rhombohedral GaIn4Sb5 [R-3m]
functional: PET-MAD-S 1.6 (machine-learned potential)
Hill shear modulus: 24.84 GPa
E_Hill: 64.24 GPa
elastic constant C11: 82.95 GPa
elastic constant C12: 30.62 GPa
elastic constant C13: 41.68 GPa
elastic constant C33: 71.42 GPa

Sc3Ag2In [P4/mmm]
functional: revTPSS
calculated bandgap: 0.00 eV

hexagonal Hf3V3GeSi2 [P-62m]
functional: optB86b-vdW
density of states within about 0.2 eV of the Fermi energy: 0.699 states/eV per atom

tetragonal Hg2Cd3S4Se [I-4m2]
functional: HSE06 hybrid DFT
V/N: 26.4 Å^3/atom

trigonal PbSrK2Ge2O7 [P3]
functional: LAK
E_onset (α = 10 μm⁻¹): 3.991 eV
reflectivity at 589 nm: 9.155 %
RI at 589 nm: 1.868
k (589 nm): 0.000
RI at 193 nm: 1.780
k (193 nm): 0.470

monoclinic SnTaHfSe6 [Cm]
functional: r²SCAN+D3(BJ)
minimum distance from Ta to its nearest neighbors: 2.574 Å
longest Ta–neighbour distance in the first coordination sphere: 2.613 Å

monoclinic AgLi3I4 [Pc]
functional: HSE06 hybrid DFT
calculated bandgap: 4.14 eV

rhombohedral Te3As4 [R-3m]
functional: BEEF-vdW
remark: doubtful: it includes the strain energy of another functional's geometry
E_form: 0.06 eV/atom

tetragonal Ga3Ni2Co [P4/mmm]
functional: DFT (PBEsol)
elastic constant C33: 198.6 GPa
elastic constant C44: 102.1 GPa
VRH Poisson's ratio: 0.369
vL (polycrystal): 5.290 km s⁻¹
transverse wave speed cT in a polycrystalline solid: 2.406 km s⁻¹
Debye temperature from elastic constants: 355.4 K

CaOF [C2/m], +3.6% biaxial strain in the (001) plane
functional: r²SCAN+rVV10
V/N: 13.4 Å^3/atom

monoclinic Cu2NiCo2 [C2/m]
functional: r2SCAN meta-GGA
remark: doubtful: it includes the strain energy of another functional's geometry
E_form: 0.10 eV/atom

Al3B3Sb4As2 [P3m1]
functional: DFT (PBEsol)
V/N: 21.5 Å^3/atom

beta-tricalcium dinitride
functional: PET-MAD-S 1.6 (machine-learned potential)
bulk modulus B0: 75 GPa

monoclinic RuTa2 [C2/m], uniaxial strain ε = +1.2% along [100]
functional: HSE06 hybrid DFT
calculated bandgap: 0.00 eV

Tl2Ti2O7 [C2/m]
functional: DD-r²SCANH
calculated smallest valence-to-conduction band gap at the same k-point: 3.786 eV

trigonal TaZrHfS6 [P3m1]
functional: r²SCAN+D3(BJ)
E_form: -1.63 eV/atom

NiAs-type BaO [P63/mmc], -2% biaxial strain in the (10-10) plane
functional: r²SCAN+D4
remark: doubtful
me*: 0.56 m_0
experiment: unstrained BaO (phase not stated): electron mass 0.86 m_e (500 to 700 K, polaron, Hall mobility)

tetragonal Tl3HgIr4 [P4/mmm]
functional: MACE-MPA-0 (machine-learned potential)
E_form: 0.60 eV/atom

tetragonal AlPbMn2 [P4/mmm], cell parameters taken from Mn2GaAl
functional: DFT-LDA
net magnetic moment μ: 0.67 μB per atom

cubic Hf4BC3 [Pm-3m]
functional: r2SCAN meta-GGA
V/N: 12.8 Å^3/atom

TaW4MoAs6 [P3m1], +1.6% uniaxial strain along [0001]
functional: r2SCAN meta-GGA
V/N: 17.6 Å^3/atom

tetragonal Ni2Mo3W3 [P4mm]
functional: MACE-MPA-0 (machine-learned potential)
Hill shear modulus: 67.18 GPa
E_Hill: 186.6 GPa
elastic constant C11: 333.9 GPa
elastic constant C12: 248.4 GPa
elastic constant C13: 252.5 GPa
elastic constant C33: 336.0 GPa

NiAs-type PtSn [P63/mmc]
functional: r2SCAN meta-GGA
V/N: 20.3 Å^3/atom
experiment: volume 19.91 Å³/atom (diffraction)

rhombohedral In2MgSiO6 [R-3], cell parameters taken from MgY2SiO6
functional: MACE-MPA-0 (machine-learned potential)
bulk modulus B0: 147 GPa

tetragonal Ni2Pd2CoFe5 [P4/mmm]
functional: HISS
density of states within about 0.2 eV of the Fermi energy: 0.342 states/eV per atom
spin polarisation in the vicinity of the Fermi level: -45.51 %
max. atomic spin moment ms: 3.442 μB

W2AlC [P63/mmc]
functional: PET-MAD-S 1.6 (machine-learned potential)
elastic constant C44: 120.4 GPa
VRH Poisson's ratio: 0.283
vL (polycrystal): 4.926 km s⁻¹
transverse wave speed cT in a polycrystalline solid: 2.709 km s⁻¹
Debye temperature from elastic constants: 379.9 K

PtIn3 [I4/mmm]
functional: HSE12
remark: doubtful: the cell is unstable against strain in DFT
elastic constant C11: 87.80 GPa
elastic constant C12: 92.28 GPa
elastic constant C13: 64.95 GPa
elastic constant C33: 120.5 GPa
elastic constant C44: -30.02 GPa

monoclinic InTlS [C2/m]
functional: OFR2
calculated bandgap: 0.00 eV

FeCoPtNi [Pmmm]
functional: DFT (PBEsol)
V/N: 11.9 Å^3/atom

triclinic Ca2Se3 [P-1]
functional: HSE06 hybrid DFT
V/N: 26.5 Å^3/atom

monoclinic Zn4AuCdCa2 [Pm]
functional: DFT (PBEsol)
remark: doubtful: it relaxed to a cell whose proportions differ from the given one's by over 8%
density of states within about 0.2 eV of the Fermi energy: 0.516 states/eV per atom

tetragonal Sc4CAs2 [I4/mmm]
functional: PET-OMat-S (machine-learned potential)
lowest ω_opt(Γ) (< 0 if imaginary): 110.2 cm⁻¹